First-principles data

tetragonal Ga₂Te₅ [I4/m] by HSE06+D3 => calculated least direct gap 1.28 eV, calculated band gap with spin-orbit coupling 1.24 eV, density 6.38 g/cm³, energy above competing phases -14 meV/atom [experimental value: density 5.85 g/cm³ (tetragonal, single crystal, directly measured density); Ga2Te5 (I4/m): smallest direct gap 1.36 eV (film, optical absorption corrected for scattering)]
tetragonal BeKBAs₂ [I-4m2] by r2SCAN+rVV10 => net moment 0.0 μB per atom
Ca4AgO5 [I4/m] by r2SCAN, from the optical spectrum => plasma energy of the free electrons 2.07 eV
rhombohedral CsTaW₆SbO₂₆N [R3] by r2SCAN+U => net moment 0.0 μB per atom
Ga4SbSi3P3N12 [P-43n] by r²SCAN => shear modulus 95 GPa, Young's modulus 241 GPa
CuCdBS3 [Cc], (11-2) surface by r2SCAN+rVV10 (remark: may be polar) => surface energy 0.6 J/m²
monoclinic Cd₂MgYBaLiSb₄ [P2₁/m] by r²SCAN => density 5.44 g/cm³, cohesive energy 3.00 eV/atom
Bi3SnO7 [C2221] by r²SCAN => net moment 0.0 μB per atom
triclinic Rb₂Si₄O₉ [P-1] by r2SCAN0 => calculated least direct gap 7.08 eV, density 2.76 g/cm³, energy above competing phases 24 meV/atom [experimental value: Rb2Si4O9 (amorphous): density 2.862 g/cm³]
monoclinic TiMn₂O₆ [Cm] by r2SCAN+U => volume 10 Å³ per atom
Hg3V2O6 [P21/c] by HSE06 with spin-orbit coupling where it matters, averaged at 300 K, over all directions => mean hole mass in HSE06 0.86 mₑ
Sn(PO4)F [Pnma] by r2SCAN+rVV10 => bulk modulus 72 GPa
tetragonal ordered In₀.₅Al₀.₅Sb [I-42d], temperature: 300, carriers: electrons, doping: 19 by AMSET, without screening, in r2SCAN with spin-orbit coupling => Seebeck coefficient with 10¹⁹ electrons per cm³ at 300 K by AMSET -169 μV/K
tetragonal Bi₆Ba₂O₈Se₃ [P-4m2], (103) surface plane by r2SCAN+rVV10 => surface energy 0.6 J/m²
orthorhombic ordered Mg₀.₇₅Cd₀.₂₅Po [Pmn2₁], temperature: 300 by Boltzmann equation in PET-MAD, on a structure that the potential relaxed and DFT didn't => mean lattice thermal conductivity at 300 K by the Boltzmann equation in a learned potential 3.90 W/(m K), lattice thermal conductivity in its best direction at 300 K by the Boltzmann equation in a learned potential 4.32 W/(m K), lattice thermal conductivity in its worst direction at 300 K by the Boltzmann equation in a learned potential 3.66 W/(m K), ratio of the best direction's lattice thermal conductivity to the worst's at 300 K by the Boltzmann equation in a learned potential 1.18, mean lattice thermal conductivity with one isotope of each element at 300 K by the Boltzmann equation in a learned potential 3.91 W/(m K), mean width of the phonons, as a share of their frequency, at 300 K by the Boltzmann equation in a learned potential 1.70 %
rhombohedral ordered Sn₀.₅Ge₀.₅Se [R3m] by r2SCAN+rVV10 => bulk modulus 38 GPa
monoclinic WHg₂O₄ [P2₁/c] by r2SCAN with independent particles and HSE06's gap, where absorption reaches 1 per μm (remark: by direct transitions alone, 0.18 eV above the indirect gap) => photon energy at which absorption reaches 1 per μm 3.77 eV
monoclinic Np₃O₈ [Pm] by r2SCAN with the gap of HSE06, with independent particles => film's extinction coefficient k at 365 nm 0.31, film's refractive index n at 365 nm 2.64
orthorhombic Cr₃LaO₆ [Pnma], temperature: 600 by Boltzmann equation in r2SCAN+U => mean width of the phonons, as a share of their frequency, at 600 K by the Boltzmann equation in r2SCAN+U 1.83 %, share of the lattice thermal conductivity that is tunnelling between modes at 600 K by the Boltzmann equation in r2SCAN+U 18.72 %
rhombohedral Mo₂BaK₂O₈ [R-3m], (01-15) surface plane by r2SCAN+rVV10 => surface energy 0.5 J/m²
rhombohedral Lu₂SbSe [R-3m] by r2SCAN+rVV10 => plasma frequency along a 4.60 eV, plasma frequency along b 4.60 eV, plasma frequency along c 4.39 eV, highest plasma frequency of any direction 4.60 eV
tetragonal Hf₃NdS₆ [I4₁/amd] by r²SCAN => bulk modulus 73 GPa
ZnGa2GeP4 [I-4] by r²SCAN => energy of formation -0.4 eV per atom
trigonal ZnBa₃Sb₂O₉ [P-3m1] by r²SCAN => shear modulus 77.3 GPa, Young's modulus 196 GPa